DFT results

W2C in P-31m, -2.25% biaxial strain in the (0001) plane, other dimensions held by r2SCAN meta-GGA => calculated band gap E$_{g}$ 0.0 eV; vs measured: unstrained W2C (orthorhombic, Pbcn): band gap = 0 eV (metallic, no gap)
TiC in #156 by GFN1-xTB (tight binding) => cell volume per atom 11 Å3/atom; vs measured: TiC (Fm-3m): volume = 10.13 Å³/atom (diffraction)